First-principles data

| Crystal | Space group | lab value | Method | Largest local spin magnetic moment μ_spin [μ_B] |
|---|---|---|---|---|
| VTi2HfO8 | Cm | - | DFT-PBEsol | 0.725 |
| beta-FeLiPO4 | - | FeLiPO4 (olivine, Pnma): ordered moment = 3.93 μB (single crystal, for Fe, 10 K, single-crystal neutron diffraction) | DFT-r2SCAN | 3.533 |